DFT results

Crystal, Space group, System, Method, Remark, Result, experiment
HfSi7C8, P3m1, -, SevenNet-l3i5 (machine-learned potential), -, formation energy -0.19 eV atom⁻¹, -
CuAu-ordered Ga2PAs, "P-4m2, tetragonal", -, RPBE, -, atomic volume 23.4 Å³/atom, -
Si3Ge7C2, "Cm, monoclinic", -, r2SCAN meta-GGA, -, calculated band gap 0.00 eV, -
cubic Laves phase LaNi2, -, -1.5% equibiaxial strain in (001), PET-OMAD-S (machine-learned potential), -, min. optical phonon freq. at Γ (imag. as negative) 94.61 cm-1, -
rock-salt LiCl, Fm-3m, -, r2SCAN meta-GGA, -, electron effective mass m* 0.48 m_0, -
GaAl3O6, "R3, rhombohedral", -2% axial strain in the [11-20] direction, DFT (PBEsol), -, cell length a 4.834 angstrom; unit cell dimension c 13.17 angstrom; mass per unit volume 4.674 g/cc; average nearest-neighbor distance 1.859 angstrom; shortest Ga–X distance (X in the first shell) 1.892 angstrom; distance from Ga to its farthest first-shell neighbor 2.119 angstrom, -
cubic perovskite LiTaO3, -, -, DFT-LDA, doubtful, electron effective mass m* 0.40 m_0, -
t-ZrO2, -, -, rigid-ion Morse (force field), doubtful, atomic volume 11.0 Å³/atom, volume = 11.13 Å³/atom (diffraction)
HfZrSe4, I-4m2, -, DFT (PBEsol), without LO-TO splitting, highest Γ-point phonon frequency 205 cm-1, -
FeCo7, "P-6m2, hexagonal", "+1.6% biaxial strain parallel to (0001), zero out-of-plane strain", MEAM (force field), -, strain energy per atom 8.169 meV atom⁻¹; average in-plane stress (tensile positive) 7.016 GPa, -
TiSn2S5Se, P3m1, -, MACE-MPA-0+D3(BJ) (machine-learned potential), -, incompressibility 37 GPa, -
Sr2ZrSnO6, "P4/mcc, tetragonal", -, DFT (PBE), doubtful, orientationally averaged effective hole mass (harmonic average) 2.361 m_0, -
Pd4Au3Ag2Sn3, "P-3m1, trigonal", -, DFT-LDA, doubtful: it includes the strain energy of another functional's geometry, formation energy -0.25 eV atom⁻¹, -
WSeTe, -, 2D slab, r2SCAN+rVV10, -, CBM depth below vacuum 3.45 eV, -
MgPbPAs, "R3m, rhombohedral", -, PET-MAD-S 1.6 (machine-learned potential), without LO-TO splitting, highest Γ-point phonon frequency 316 cm-1, -
CaMg4Y, "P-6m2, hexagonal", -1.6% equibiaxial strain in (0001), DFT (PBEsol), -, density of states within about 0.4 eV of the Fermi energy 0.831 states/eV per atom; strain energy per atom 3.533 meV atom⁻¹; average in-plane stress (tensile positive) -1.357 GPa, -
CaS2, I4/mmm, -, MACE-MPA-0 (machine-learned potential), -, formation energy -1.24 eV atom⁻¹, -
K5AgS3, P-62m, +1.5% biaxial strain in the (0001) plane, DFT (PBEsol), -, perpendicular strain ε_⊥ along the (0001) normal 0.003 %, -
NiPS3, "C2/m, monoclinic", -, DFT (PBE), -, calculated band gap 0.43 eV, "band gap = 1.8 eV (monoclinic layered, single crystal, spectroscopic ellipsometry)"
Ta2Si3C2Ge3, "R3m, rhombohedral", -, PET-OMat-S (machine-learned potential), -, formation energy 0.32 eV atom⁻¹, -
NaH2OCl, "Cmcm, orthorhombic", under 4.5 GPa, DFT (PBEsol), -, atomic volume 11.9 Å³/atom, -
CoNi2Si6, "I4/mmm, tetragonal", -, SevenNet-l3i5 (machine-learned potential), -, formation energy -0.42 eV atom⁻¹, -
3C-SiC, "F-43m, cubic", +3% equibiaxial strain in (001), PBE+D3, -, calculated minimum direct band gap 4.455 eV, "unstrained SiC (cubic, F-43m): smallest direct gap = 6.0 eV (300 K)"
MgCd4O5, "Cm, monoclinic", -, DFT-LDA, doubtful: the gap is so narrow that the bands may be crossed or inverted, calculated band gap 0.08 eV, -
MnS, "Cmc2_1, orthorhombic", same cell size and shape as MnSe, DFT (PBE), -, net magnetic moment μ 0.00 μB per atom, -
GeAs2S4, "Pnma, orthorhombic", -, HSE06 hybrid DFT, -, calculated band gap 1.38 eV, -
Rh2O3, R-3c, "+1.5% biaxial strain in the (10-10) plane, other dimensions held", WC, -, calculated minimum direct band gap 0.793 eV, "unstrained Rh2O3 (III, Pbca): band gap = 1.2 eV"
Pt3Ir5Si8, "Cm, monoclinic", -, DFT (PBE), -, formation energy -0.73 eV atom⁻¹, -
B2NP, "R3m, rhombohedral", -, DFT (PBE), -, cell length a 2.914 angstrom; unit cell dimension c 14.47 angstrom; mass per unit volume 3.118 g/cc; average nearest-neighbor distance 1.694 angstrom; shortest P–X distance (X in the first shell) 1.854 angstrom; distance from P to its farthest first-shell neighbor 1.965 angstrom, -
GeSiCSn, "R3m, rhombohedral", +2% axial strain in the [0001] direction, DFT-LDA, -, atomic volume 18.0 Å³/atom, -
BaCu2Se2, "I4/mmm, tetragonal", -, DFT (PBE), -, incompressibility 56 GPa, -
2H-WSe2, -, +0.8% axial strain in the [1-100] direction, PBE+D3(BJ), -, atomic volume 19.9 Å³/atom, unstrained WSe2 (P63/mmc): volume = 20.26 Å³/atom (diffraction)